Q: What does HSE give for MnGaSi (I4/mmm, tetragonal)?
A: The calculated band gap E_g is 0.0 eV.

Task: estimate the r2SCANh result for Cu2HgSiTe3Se (Cm).
Answer: calculated band gap E_g 0.7 eV

Task: estimate the r²SCAN result for HfCoCu (Cmcm, orthorhombic).
Answer: calculated band gap E_g 0.0 eV

Q: What does r²SCAN give for SrSnGeO₅ (C2/c, monoclinic)?
A: The calculated band gap E_g is 3.2 eV.

Q: What does HSE give for GeTa₂O₆ (Pnma, orthorhombic)?
A: The calculated band gap E_g is 3.3 eV.

Q: What does HSE give for CuMg₂GaS₄ (Pmn2₁, orthorhombic)?
A: The calculated band gap E_g is 3.0 eV.

Q: What does HSE give for HfTeSe₄ (P2/m, monoclinic)?
A: The calculated band gap E_g is 1.2 eV.

Q: What does HSE give for MgAl₆O₁₀ (Cm, monoclinic)?
A: The calculated band gap E_g is 5.5 eV.

Q: What does HSE give for Sr23MgNb4O32 (Cm)?
A: The calculated band gap E_g is 1.4 eV.

Q: What does HSE give for GdB3O6 (C2/c)?
A: The calculated band gap E_g is 7.3 eV.

Task: estimate the HSE result for double perovskite Ba₂ScSbO₆.
Answer: calculated band gap E_g 5.4 eV
Experiment gives it a band gap of 4.2 eV (powder, diffuse reflectance).

Task: estimate the HSE result for ZrSnO₄ (Cmmm, orthorhombic).
Answer: calculated band gap E_g 3.9 eV